1. monoclinic BrFO$_{2}$ (space group Cc, monoclinic), at 2 GPa: DD-RSH-CAM theoretical smallest direct gap 6.322 eV
2. monoclinic GeSe$_{2}$Sn (space group C2/m, monoclinic), +2% uniaxial strain along [0001], other dimensions held: PET-MAD-S 1.6 (machine-learned potential) strain energy 2.592 meV per atom, σ$_{uniaxial}$ (tensile > 0) 1.656 GPa
3. trigonal Li$_{2}$SnF$_{6}$ (lithium hexafluorostannate) (space group P321, trigonal), +2% biaxial strain in the (10-10) plane: DFT (LDA) theoretical smallest direct gap 5.161 eV
4. monoclinic CdBr$_{3}$ (cadmium bromide) (space group C2, monoclinic): vdW-DF2 (remark: doubtful: it relaxed to a cell whose proportions differ from the given one's by over 8%) atomic volume 36.9 Å^3/atom
5. tetragonal Mn$_{2}$CrSe$_{4}$ (manganese chromium selenide) (space group P-42m, tetragonal), on the lattice of Cu2CrSe4: DFT (LDA) (remark: doubtful) theoretical band-gap energy 0.00 eV
6. orthorhombic As$_{4}$BGa$_{4}$P (space group Imm2, orthorhombic), +2% biaxial strain in the (100) plane: PET-OMAD-S (machine-learned potential) atomic volume 20.7 Å^3/atom
7. orthorhombic Br$_{2}$I$_{2}$Ti (space group Cmmm, orthorhombic): vdW-DF2 (remark: doubtful: the gap is so narrow that the bands may be inverted) average electron effective mass 0.52 m_0
8. tetragonal Ca$_{7}$Bi$_{3}$O$_{2}$ (calcium bismuth oxide) (space group I4/mmm, tetragonal): DFT-PBEsol elastic constant C$_{33}$ 40.55 GPa, elastic constant C$_{44}$ 27.04 GPa, Poisson's ratio (Voigt–Reuss–Hill average) 0.274, longitudinal sound speed in the polycrystalline material 3.764 km s⁻¹, transverse acoustic velocity v$_{T}$ in polycrystalline form 2.099 km s⁻¹, Debye temperature Θ$_{D}$ from the average sound velocity 239.4 K
9. trigonal YLuLa$_{2}$O$_{6}$ (yttrium lutetium lanthanum oxide) (space group P-3m1, trigonal): MACE-MPA-0 (machine-learned potential) bulk modulus K 111 GPa
10. orthorhombic intermetallic Mo$_{2}$IrAg$_{2}$Pt$_{3}$ (space group Pmm2, orthorhombic): vdW-DF-C09 (remark: doubtful: it includes the strain energy of another functional's geometry) enthalpy of formation 0.01 eV/atom
11. triclinic C$_{11}$H$_{12}$FIN$_{4}$O$_{3}$ (space group P1, triclinic): r2SCAN+D3(BJ) atomic volume 9.9 Å^3/atom [expt.: volume = 10.30 Å³/atom (293 K, diffraction)]
12. orthorhombic BaCu$_{3}$O$_{4}$ (barium copper oxide) (space group Cmmm, orthorhombic), +1.5% uniaxial strain along [001]: DFT (r2SCAN) (remark: doubtful) theoretical band-gap energy 0.42 eV
13. Nb3Au2 (space group I4/mmm), -1% biaxial strain in the (001) plane: DFT (r2SCAN) atomic volume 17.5 Å^3/atom [expt.: unstrained Nb3Au2 (I4/mmm): volume = 17.34 Å³/atom (diffraction)]
14. rhombohedral As$_{2}$S$_{2}$Se (space group R-3m, rhombohedral), -0.75% biaxial strain in the (0001) plane: HSE06+D3 atomic volume 21.0 Å^3/atom
15. cubic intermetallic Ti$_{6}$RuPd (space group Pm-3, cubic): MACE-MPA-0 (machine-learned potential) atomic volume 15.7 Å^3/atom
16. monoclinic MnPtSSe$_{3}$ (space group Pm, monoclinic), spins 120° spiral: rev-vdW-DF2 density of states within about 0.4 eV of the Fermi energy 0.474 states/eV per atom, highest spin magnetic moment among all atomic sites 2.741 Bohr magnetons, energy difference ΔE with respect to the FM-initialised solution -11.44 meV per Mn atom
17. Pb2OF2 (space group P42/nmc), on the lattice of Sn2OF2: DFT (LDA) hole conductivity effective mass (directional harmonic mean) 1.668 m_0
18. trigonal intermetallic Cu$_{2}$Al$_{3}$ (space group P-3m1, trigonal), +0.8% uniaxial strain along [1-100]: DFT-PBEsol density of states within about 0.2 eV of the Fermi energy 0.266 states/eV per atom, strain energy 0.228 meV per atom, σ$_{uniaxial}$ (tensile > 0) 0.828 GPa
19. monoclinic MnReB$_{8}$ (manganese rhenium boride) (space group P2/m, monoclinic): DFT (r2SCAN) density of states within about 0.2 eV of the Fermi energy 0.205 states/eV per atom, spin polarization near E$_{F}$ -0.28 %, G$_{H}$ 234.9 GPa, Hill-averaged Young's modulus 554.1 GPa, highest spin magnetic moment among all atomic sites 0.845 Bohr magnetons, Poisson's ratio (Voigt–Reuss–Hill average) 0.179
20. orthorhombic PbTa$_{5}$Ge$_{6}$ (lead tantalum germanide) (space group Cmmm, orthorhombic): DFT-PBEsol density of states within about 0.4 eV of the Fermi energy 0.560 states/eV per atom
21. magnesium aluminate spinel, +1.5% uniaxial strain along [111], other dimensions held: r2SCAN-L median energy of optical transitions 13.12 eV
22. monoclinic C$_{6}$H$_{4}$BrNO (space group P2$_{1}$, monoclinic): r2SCAN+D3(BJ) (remark: doubtful) hole conductivity effective mass (directional harmonic mean) 3.588 m_0
23. trigonal ZrTi$_{4}$Te$_{10}$ (zirconium titanium telluride) (space group P-3m1, trigonal): DFT (LDA) atomic volume 25.7 Å^3/atom
24. triclinic C$_{6}$H$_{16}$Al$_{2}$Cl$_{4}$N$_{2}$ (space group P-1, triclinic), at 0.5 GPa: GLLB-SC hole conductivity effective mass (directional harmonic mean) 3.128 m_0